First-principles data

We ran DFT (PBEsol) on fcc Ni and found that its density of states within about 0.2 eV of the Fermi level is 1.627 states/eV per atom, its mean Fermi velocity is 2.910 10⁵ m/s, its spin polarisation near the Fermi level is -78.96 % and its largest spin moment on one atom is 0.677 μB. As measured, it has an ordered moment of 0.62 μB (for Ni, neutron scattering).

We ran DFT (PBEsol) on face-centered cubic Ru and found that its density of states within about 0.2 eV of the Fermi level is 1.056 states/eV per atom, its mean Fermi velocity is 6.922 10⁵ m/s, its shear modulus (Hill average) is 200.6 GPa, its Young's modulus (Hill average) is 502.4 GPa, its elastic constant C11 is 514.9 GPa and its elastic constant C12 is 248.8 GPa. In experiments on Ru (P63/mmc), the shear modulus is 172.6 GPa and the Young's modulus is 422 GPa (annealed).

When RuCoAl2 (I4/mmm) (-1% uniaxial strain along [100]) is calculated with PW91, the density of states within about 0.2 eV of the Fermi level is 0.535 states/eV per atom, the energy relative to the unstrained cell is 1.173 meV/atom and the uniaxial stress, positive in tension is -3.002 GPa.

When CsCl-type AgLi is calculated with DFT (PBE), the density of states within about 0.2 eV of the Fermi level is 0.295 states/eV per atom, the shear modulus (Hill average) is 13.04 GPa, the Young's modulus (Hill average) is 35.53 GPa, the elastic constant C11 is 46.97 GPa, the elastic constant C12 is 40.73 GPa and the elastic constant C44 is 30.15 GPa.

We ran DFT (r2SCAN) on Co (Fm-3m) and found that its density of states within about 0.2 eV of the Fermi level is 0.647 states/eV per atom, its mean Fermi velocity is 5.391 10⁵ m/s, its spin polarisation near the Fermi level is -60.81 %, its shear modulus (Hill average) is 108.9 GPa, its Young's modulus (Hill average) is 279.3 GPa and its elastic constant C11 is 289.5 GPa. Experimentally, it has a Young's modulus of 199.7 GPa (β (fcc), 298 K) and a C11 of 225 GPa (298 K). Experimentally, Co (P63/mmc) has a shear modulus of 74.82 GPa (polycrystal, 298 K).

We ran RPBE on B2 FeCo (Pm-3m, no. 221) and found that its density of states within about 0.2 eV of the Fermi level is 0.674 states/eV per atom, its spin polarisation near the Fermi level is -57.60 %, its shear modulus (Hill average) is 86.76 GPa, its Young's modulus (Hill average) is 222.6 GPa, its elastic constant C11 is 242.5 GPa and its elastic constant C12 is 135.3 GPa.

When ZrTi3N4 (Cmmm) is calculated with DFT (r2SCAN), the density of states within about 0.2 eV of the Fermi level is 0.411 states/eV per atom.

We ran DFT (PBEsol) on Ta2TiVC4 (C2/m) (-2.4% uniaxial strain along [010]) and found that its density of states within about 0.2 eV of the Fermi level is 0.397 states/eV per atom, its energy relative to the unstrained cell is 9.867 meV/atom and its uniaxial stress, positive in tension is -12.71 GPa.

We ran DFT (LDA) on CoRu2MnGe2 (P3m1, no. 156) (in the MnFe2CoGe2 lattice) and found that its density of states within about 0.2 eV of the Fermi level is 0.493 states/eV per atom, its spin polarisation near the Fermi level is 53.26 % and its largest spin moment on one atom is 2.795 μB.

We ran PBE+D4 on GaInAs2 (R-3m, no. 166) (-1.6% (0001) biaxial strain) and found that its density of states within about 0.2 eV of the Fermi level is 0.541 states/eV per atom, its mean Fermi velocity is 7.731 10⁵ m/s, its energy relative to the unstrained cell is 2.528 meV/atom and its mean in-plane stress, positive in tension is -1.215 GPa.

We ran AM05 on InTe3 (R3m, no. 160) and found that its density of states within about 0.2 eV of the Fermi level is 0.659 states/eV per atom and its mean Fermi velocity is 5.399 10⁵ m/s.

When InGa3N3Sb (P3m1) (-1% biaxial strain in the (0001) plane) is calculated with DFT (LDA), the density of states within about 0.2 eV of the Fermi level is 0.144 states/eV per atom.

We ran DFT (PBEsol) on IrPtSi2 (Pmc21) and found that its density of states within about 0.2 eV of the Fermi level is 0.146 states/eV per atom.

We ran DFT (PBEsol) on Co2Zr (Fd-3m, no. 227) (in the ZrW2 lattice) and found that its density of states within about 0.2 eV of the Fermi level is 1.765 states/eV per atom, its spin polarisation near the Fermi level is -52.98 % and its largest spin moment on one atom is 1.400 μB.

We ran DFT (PBEsol) on PtAg (Pm-3m) (remark: doubtful) and found that its density of states within about 0.2 eV of the Fermi level is 0.884 states/eV per atom.

When WTaSe4 (P2/m, no. 10) is calculated with DFT (LDA), the density of states within about 0.2 eV of the Fermi level is 0.499 states/eV per atom.